Calculated properties

triclinic Zr6HfC2N5 in P1, neutral Zr vacancy (V_Zr) (site 5 of 6), 28-atom cell, from the pure elements / PBE / formation energy: 4.2 eV
Ti3Ta3C4Si2 in P3m1, V substituting for Ta (site 3 of 3), 1 in 12 / PET-OMAD-S (machine-learned potential) / substitution energy: 0.6 eV
wurtzite indium monophosphide in P6_3mc, (10-10)-oriented surface, 14.4 Å film / PBEsol / ionization energy: 5.1 eV; vs measured: InP (phase not stated): ionisation energy 5.69 eV (photothreshold)
hexagonal ordered W0.5Mo0.5Se2 in P-6m2, neutral Li interstitial (Li_i), 24-atom cell / HSEsol / calculated widest gap near the Fermi level: 0.893 eV / calculated gap between filled and empty levels: 0.000 eV / largest spin moment on one atom: 0.428 μB; vs measured: W0.5Mo0.5Se2 (monolayer, P63/mmc): optical gap 1.57 eV (monolayer, 300 K, photoluminescence)
tetragonal stannic selenide in I-42d, substitutional As impurity at the Se site (As_Se), 1 in 20 / PBEsol / net spin moment of the cell: 1 μB / largest spin moment on one atom: 0.797 μB
monoclinic MnMgK2F6 in C2/m, (1 1 0)-oriented surface, 12.4 Å film / HSE03 / largest spin moment on one atom: 4.238 μB
rhombohedral ZnK4P2 in R-3m, (11-20)-oriented surface, 5.7 Å film / LAK / ionization energy: 2.2 eV
trigonal Mo3NbS7Se in P3m1, neutral Nb antisite on the Mo site (Nb_Mo) (site 2 of 3), 36-atom cell / PBE (remark: doubtful) / density of states within about 0.4 eV of the Fermi level: 0.282 states/eV per atom
rhombohedral AlScLa2O6 in R-3 / PBE0 / calculated band gap: 7.0 eV
trigonal Ga5BP6 in P3m1, substitutional S impurity at the P site (S_P) (site 3 of 6), 1 in 18 / r2SCAN / substitution energy: 0.7 eV
monoclinic BiSbBr6 in C2 / vdW-DF-cx / calculated smallest direct gap: 2.286 eV
MgCu2-type Pd2Ba, neutral Pd vacancy (V_Pd), 24-atom cell, Pd-rich / r2SCAN / formation energy: 1.6 eV
cubic LaAg2Mg in Fm-3m / PBEsol (remark: doubtful: the cell and its end members may not have kept one structure) / energy of mixing from Mg3La and Ag3La in the Fm-3m structure: -120.3 meV/atom
trigonal Co2FeSi6 in P-3m1 / PBEsol / bulk modulus: 193 GPa
triclinic Ga4Al2P3As3 in P1 / r2SCAN+rVV10 / calculated widest gap near the Fermi level: 1.680 eV / calculated gap between filled and empty levels: 1.680 eV
monoclinic magnesium metasilicate in C2/m, (1 0 0)-oriented surface, 5.2 Å film / PBE / electron affinity: 3.4 eV
trigonal HgCd2SeTe2 in P3m1 / HSEsol / calculated widest gap near the Fermi level: 0.392 eV / calculated gap between filled and empty levels: 0.392 eV
orthorhombic Al2CuTi in Imm2, (1 0 0)-oriented surface, 4.1 Å film / PBE / surface energy: 1.5 J/m²
2H-tungsten(IV) sulfide, neutral S vacancy (V_S), 24-atom cell, W-rich / rev-vdW-DF2 / formation energy: 1.9 eV
Al3P2Sb in Imm2 / LAK / calculated band gap: 1.3 eV
CuO in P42/mmc, (101) surface, 5.0 Å film / PBEsol / work function: 5.6 eV; vs measured: CuO (C2/c): work function 5.34 eV (photoelectric threshold of semiconductor, surface possibly not fully clean)
perovskite AlSc3N, neutral N vacancy (V_N), 40-atom cell / PBEsol / mean outward shift of the defect site's first shell of neighbours: 0.043 Å / largest shift of a host atom: 0.043 Å
trigonal PbSn2S3 in P-3m1, (10-10)-oriented surface, 7.2 Å film / PBEsol / ionization energy: 4.9 eV
orthorhombic FeMo2 in Fmmm, (0 0 1)-oriented surface, 6.4 Å film / PBE / work function: 5.0 eV
Ti3Nb3Bi2 in R32, (10-10) surface, 4.3 Å film / PBEsol / work function: 3.9 eV
monoclinic Al3GaSc2N6 in Cm / PBEsol / density: 3.793 g/cm³ / mean distance to the nearest neighbour: 1.931 Å / lattice constant a: 5.556 Å / lattice constant b: 9.627 Å / lattice constant c: 5.631 Å / β of the conventional cell: 109.3 °
WMoTe4 in P-6m2, Ta substituting for W, 1 in 4 / rev-vdW-DF2 / lattice constant a: 3.559 Å / lattice constant c: 13.93 Å / mean distance from the doped site to its 6 nearest neighbours: 2.774 Å / change in volume per atom: 0.209 %
tetragonal Ti3C2F in P-4m2, substitutional P impurity at the C site (P_C), 1 in 8 / r2SCAN / substitution energy: -0.3 eV
orthorhombic NiPtV in Imm2, (0 1 0)-oriented surface, 7.3 Å film / PBE / density of states within about 0.2 eV of the Fermi level: 1.324 states/eV per atom
trigonal BAl3P2As2 in P3m1, neutral As vacancy (V_As) (next to 1 Al and 3 B), 32-atom cell, from the pure elements / SevenNet-l3i5 (machine-learned potential) / formation energy: 1.1 eV
hexagonal RuLiN in P6_3mc, substitutional Os impurity at the Ru site (Os_Ru), under +1.6% of biaxial strain in the (0001) plane (on the ordered crystal's own axes), 1 in 8 / PET-OMat-S (machine-learned potential) / substitution energy: 0.7 eV
β-PbLi in Pm-3m, neutral Li vacancy (V_Li), 32-atom cell / PBE / density of states within about 0.4 eV of the Fermi level: 0.380 states/eV per atom